Calculated properties

Zn6SSe2Te3 [No. 6], biaxially strained by +3% in the (001) plane; PET-OMat-S (machine-learned potential); strain energy: 14.41 meV/atom; mean in-plane stress (negative in compression): 2.844 GPa
Pd2B [P63/mmc]; r²SCAN; volume: 12.5 Å³ per atom; vs experimental value: Pd2B (Pnnm): volume = 12.47 Å³/atom (diffraction)
La4Sc4Ge4CN [No. 65], +1.6% [100] uniaxial strain; SG4; near-Fermi-level density of states (DOS, window half-width ≈ 0.4 eV): 0.507 states/eV per atom
Sr2Ti3O8 [C2/m]; ωB97X; onset of the high-absorption region (α ≥ 10/μm): 9.751 eV; 589 nm reflectivity: 7.474 %; n at 589 nm: 1.752; imaginary refractive index (589 nm): 0.000; n at 193 nm: 1.891; imaginary refractive index (193 nm): 0.000
Pd5Cu3 [No. 107]; PBEsol; single-crystal elastic constant C33: 224.4 GPa; single-crystal elastic constant C44: 94.33 GPa; Poisson's ratio (Voigt–Reuss–Hill average): 0.356; longitudinal sound velocity vl (polycrystalline): 4.931 km s⁻¹
RbCl [No. 160]; PBEsol; volume: 34.9 Å³ per atom; vs experimental value: RbCl (Fm-3m): volume = 35.63 Å³/atom (diffraction)
PtSn4 [No. 68], [010]–[001] shear strain: +1.5%; r²SCAN; nearest-neighbor distance averaged over all atoms: 2.801 angstrom; shortest Pt–neighbor distance in the first coordination shell: 2.800 angstrom; longest Pt bond length in the first coordination shell: 2.821 angstrom
Ta4Ir5Bi5 [No. 82], constrained to the Ta4Ir5Sb5 lattice; PBEsol; CBM effective mass: 0.65 mₑ
Hf3Zr3GeSi2 [No. 189]; PET-OMat-S (machine-learned potential); K0: 129 GPa
C3NH5Cl, freestanding sheet; SCAN (remark: doubtful); harmonic average of the effective mass of holes over crystal directions: 2.818 mₑ
Ti2TaV3C4 [No. 164]; HSE06; E_f: -0.64 eV atom⁻¹
SrLuF5 [No. 71]; PET-MAD-S 1.6 (machine-learned potential) (remark: without LO-TO splitting); highest phonon wavenumber at q = 0 (without LO–TO splitting): 511 1/cm
AsSe2 [No. 166]; HSE06+D3(BJ); volume: 21.6 Å³ per atom
SrAg2AuGa4 [I4/mmm], +1.2% uniaxial strain along [001]; r²SCAN; mean strain normal to the load axis: -0.549 %
Y2WMoSi2C [Cm], +2% uniaxial strain along [001]; r²SCAN; a: 11.17 angstrom; cell parameter along the b axis: 3.792 angstrom; c lattice constant: 7.274 angstrom; ρ: 7.035 g/cm3; nearest-neighbor distance averaged over all atoms: 2.303 angstrom; shortest C–neighbor distance in the first coordination shell: 1.997 angstrom
SiGe5N8 [Pm]; HSE06; CBM effective mass: 0.30 mₑ
TaTiCo3Cu [No. 160], +2.4% [0001] uniaxial strain; EAM (force field); strain energy: 4.499 meV/atom; uniaxial stress (tension positive): 4.531 GPa
MgCdS2 [No. 156], biaxially strained by +1% in the (10-10) plane; LDA; calculated band gap Eg: 1.79 eV
TlInF6 [No. 148]; SevenNet-0 (machine-learned potential); volume: 16.6 Å³ per atom
Si2CN4 [No. 41]; PBEsol; volume: 13.4 Å³ per atom
Ba2NiPdO6 [No. 146]; HSE06; ρ: 6.124 g/cm3; nearest-neighbor distance averaged over all atoms: 2.015 angstrom; a: 5.399 angstrom; c lattice constant: 17.27 angstrom; ⟨d⟩ from the Ba site to its 6 NNs: 2.710 angstrom
Cr2AlInSe6 [No. 8], magnetic ordering: ferromagnetic; LDA; highest spin moment of any atom: 2.795 Bohr magnetons
TaMnSe5 [No. 11], -0.75% [010] uniaxial strain; HSE12s (remark: not the ground state); calculated band gap Eg: 0.00 eV
BeCuGaSe3 [No. 9], biaxially strained by +0.5% in the (001) plane; GLLB-SC; CBM effective mass: 0.16 mₑ
Hf2Ti2BiSb [I4mm]; HSE06; E_f: -0.43 eV atom⁻¹
BaMgCu [P4/nmm]; sX-LDA; calculated band gap Eg: 0.00 eV
Fe4Co3Mn [I4/mmm]; PBEsol; ρ: 8.609 g/cm3; nearest-neighbor distance averaged over all atoms: 2.424 angstrom; a: 3.961 angstrom; c lattice constant: 11.19 angstrom; ⟨d⟩ from the Mn site to its 12 NNs: 2.549 angstrom
VSnS4 [I-4]; PET-OMat-S (machine-learned potential); K0: 9 GPa
BaGaO3 [No. 221]; r²SCAN; Poisson's ratio (Voigt–Reuss–Hill average): 0.351; longitudinal sound velocity vl (polycrystalline): 5.604 km s⁻¹; transverse sound velocity vt of the polycrystalline aggregate: 2.685 km s⁻¹; Debye temperature (elastic): 383.7 K
ZrTi2Pd5 [P4mm]; r²SCAN; ρ: 9.261 g/cm3; nearest-neighbor distance averaged over all atoms: 2.697 angstrom
Hf2CrAg [No. 123]; RPA@r2SCAN; E_f: 0.04 eV atom⁻¹
IrGa [No. 166]; r²SCAN; ρ: 15.15 g/cm3; nearest-neighbor distance averaged over all atoms: 2.615 angstrom; a: 2.859 angstrom; c lattice constant: 12.17 angstrom; min. NN distance for Ir: 2.615 angstrom